Computed values

CoNi<sub>2</sub>Fe in P4/mmm was studied in DFT-PBE, where its bulk modulus equals 197 GPa.
Within DFT-PBE, a (001)-oriented Ni<sub>3</sub>Ga<sub>2</sub>Sn<sub>2</sub> surface in C2/m (4.9 Å slab) is found to have a workfunction of 4.3 eV.
Within revTPSS, a neutral vanadium antisite on the Ta site in VTaO<sub>4</sub> in Cmmm (24 atoms/cell) is found to have a N(E) within ~0.4 eV of E<sub>F</sub> of 0.405 states/eV per atom, a spin polarization around the Fermi energy of 99.91 %, a total magnetization of the cell of 8 μ_B and a maximum local spin moment of 1.665 μ_B.
A nanosheet of 1T'-MoTe<sub>2</sub> (1 ML) was studied in DFT (LDA) (remark: doubtful: it includes the strain energy of another functional's geometry), where its formation energy from the elements equals -0.2 eV per atom.
Within DFT (LDA), Te replacing As in Ga<sub>2</sub>AsBi in R3m (substitution level 1/13) is found to have a substitution energy of 0.2 eV.
Within r2SCAN+D3(BJ), Ge replacing P (site 3 of 3) in In<sub>3</sub>Al<sub>4</sub>P<sub>3</sub>As<sub>4</sub> in R3m (substitution level 1/12) is found to have a calculated HOMO-LUMO energy gap ΔE<sub>HL</sub> of 0.000 eV.
Pd replacing Cu in CuAgGa<sub>2</sub>Se<sub>4</sub> in I-4 (substitution level 1/4) was studied in DFT (LDA) (remark: doubtful: it includes the strain energy of another functional's geometry), where its substitution energy equals 0.8 eV.
Within PET-OMAD-S (machine-learned potential), a neutral N vacancy defect (next to 2 In, 1 Sc and 3 Y) in ordered YSc<sub>0.5</sub>In<sub>0.5</sub>N<sub>2</sub> in I-4m2 (32 atoms per supercell, pure elements as reference) is found to have a formation energy of 2.2 eV.
Within DFT-HSE06, As replacing Se in Cd<sub>3</sub>SeTe<sub>2</sub> in Cm (substitution level 1/5) is found to have a calculated max. energy gap near E<sub>F</sub> of 0.888 eV, a calculated HOMO-LUMO energy gap ΔE<sub>HL</sub> of 0.075 eV and a maximum local spin moment of 0.164 μ_B.
A (11-20)-oriented film of NaCrSe<sub>2</sub> (film thickness ~8 Å, plane indexed on the ordered lattice, Hg replacing the outermost Na atoms) was studied in PBEsol+U, where its maximum local spin moment equals 3.527 μ_B.
a (110)-oriented Mn<sub>2</sub>CoNi surface in P4/mmm (6.1 Å slab) was studied in CHGNet 0.3.0 (machine-learned potential), where its surface energy σ equals 1.3 J/m2.
A neutral Te vacancy in Cd2Hg2Se3Te in Pm (32-atom cell, from the pure elements) was studied in DFT-r2SCAN (remark: doubtful: it includes the strain energy of another functional's geometry), where its formation energy equals 1.1 eV.
Within DFT-r2SCAN, the (11-20) surface of In2PAs in R3m (4.3 Å film) is found to have an ionization potential (IP) of 5.5 eV.
antiperovskite Sc<sub>3</sub>InN was studied in DFT-PBEsol, where its average volume per atom equals 17 Å³/atom. Experimentally, it has a volume of 17.60 Å³/atom (diffraction).
Within DFT-PBEsol, a (001)-oriented Ag<sub>2</sub>CO<sub>3</sub> surface in P2<sub>1</sub>/m (9.8 Å slab) is found to have a mean NN distance of 1.562 angstrom, a slab thickness d between the centres of the outermost atoms of 8.712 angstrom and a shortest nearest-neighbor distance of 1.275 angstrom.
Within rev-vdW-DF2, CrPSe<sub>4</sub> in C2/m is found to have an average volume per atom of 23 Å³/atom.